First-principles data

We ran HSE06 on BaCdPF in P4/nmm and found that its volume is 22.6 Å³/atom. We ran HSE06 on Sr2GeS4 in #4 and found that its calculated least direct gap is 3.62 eV. When S2Br2 in #41 is calculated with r2SCAN+rVV10, the net moment is 0.00 μB/atom. When NiAgSn2 in P-3m1 is calculated with PBEsol, the phonon-limited resistivity at 300 K along the best direction is 7.15 μΩ cm, the ratio of the highest to the lowest resistivity by direction is 2.38, the phonon-limited resistivity at 77 K by Ziman's formula is 1.69 μΩ cm, the rise of the phonon-limited resistivity with temperature at 300 K is 0.35 % per K, the Drude lifetime of the electrons at 300 K is 13.4 fs and the plasma energy in PBEsol is 6.42 eV. When (NF3)(BrF5) in Cm is calculated with r2SCAN+D4, the density is 2.84 g/cm³ and the energy above competing phases is 7 meV/atom. When the Ba-Hg-Bi compound Ba2HgBi2 in #71 is calculated with r2SCAN+rVV10, the volume is 38.6 Å³/atom. We ran r2SCAN on Li3Pd3InGe5 in Pbam (wavelength: 800, thickness: 10) and found that its least plasma energy over polarisations is 2.22 eV, its ratio of the second-greatest to the greatest of the three principal plasma energies is 0.94, its reflectance at 800 nm is 66 %, its plasmonic quality −ε1/ε2 at 800 nm is 0.28, its lightness L* is 83 and its redness a* is -1. When CsTaS3 (cesium tantalum sulfide) in #186 is calculated with r2SCAN, the energy of formation is -1.35 eV/atom. When CaIn2O4 in C2/m is calculated with r2SCAN, the volume is 14.3 Å³/atom. When CrNi2Li5O4F4 in #12 is calculated with r2SCAN+U, the volume is 8.6 Å³/atom. When the Ba-Au compound BaAu5 in #191 is calculated with r2SCAN+rVV10, the highest vibration at Γ, without the longitudinal shift is 166 cm⁻¹, the lowest optical vibration is 52 cm⁻¹ and the frequency of Ba in step with its own copies is 82 cm⁻¹. When Cs3LiAg2Te3 (cesium lithium silver telluride) in #156 is calculated with r2SCAN+rVV10 (remark: without LO-TO splitting), the top optical phonon is 311 cm-1. We ran HSE06 on AgHgSBr in Pmma and found that its calculated least direct gap is 2.69 eV. We ran r2SCAN, of the electrons alone, at long wavelengths on Sr2RhTaO6 (strontium rhodium tantalum oxide) in #14 and found that its refractive index is 2.385 and its birefringence is 0.007. We ran r2SCAN on kagome FeSn in P6/mmm and found that its largest atomic moment is 2.60 μB, its magnetisation is 0.76 T, its size of the spin polarisation at Fermi level is 7 % and its lead of parallel spins over the best other order is 12 meV per magnetic atom. Experiment gives FeSn (P6/mmm) an ordered moment of 1.5 μB (B35, for Fe, 77 K). We ran r2SCAN+rVV10 on SbSeI in #62 and found that its volume is 32.0 Å³/atom. In the lab, it shows a volume of 31.15 Å³/atom (diffraction).